Computed values

1. tetragonal Mn1 Pt9 Ta2 (space group P4/mmm): PBEsol atomic volume 15.2 Å3/atom
2. orthorhombic As1 La2 Sb1 Y1 (space group Pmc2_1): PET-MAD-S 1.6 (machine-learned potential) atomic volume 29.5 Å3/atom
3. BaHfSb2O8 (space group C2/m), -0.75% biaxial strain in the (001) plane: MACE-MPA-0+D3(BJ) (machine-learned potential) atomic volume 17.1 Å3/atom
4. Fe3Ge (space group Pm-3m), +2% biaxial strain in the (001) plane: PBEsol atomic volume 11.6 Å3/atom; vs experiment: unstrained Fe3Ge (P63/mmc): volume 12.21 Å³/atom (diffraction)
5. VZnHgGa (space group I4/mmm): PET-OMat-S (machine-learned potential) atomic volume 16.3 Å3/atom
6. rhombohedral Al2 Ga3 N4 P1 (space group R3m), +2.4% uniaxial strain along [0001]: PBEsol atomic volume 12.6 Å3/atom
7. tetragonal ordered Cd0.8Hg0.2Se0.2Te0.8 (space group I4mm): r2SCAN atomic volume 27.3 Å3/atom
8. VNiPd (space group Pmmn): PBEsol atomic volume 12.5 Å3/atom
9. SrFe2HfO6 (space group P-6m2): PBEsol atomic volume 13.5 Å3/atom
10. 2H delafossite copper aluminum oxide, +1% biaxial strain in the (10-10) plane: HSE06 atomic volume 10.1 Å3/atom; vs experiment: unstrained CuAlO2 (P63/mmc): volume 9.99 Å³/atom (diffraction)
11. monoclinic Al1 Ge1 Li1 O6 Si1 (space group P2), +0.5% biaxial strain in the (010) plane: r2SCAN atomic volume 13.9 Å3/atom
12. orthorhombic Ir1 Ru5 Ta1 Ti1 (space group Pmm2): PET-OMat-S (machine-learned potential) atomic volume 14.6 Å3/atom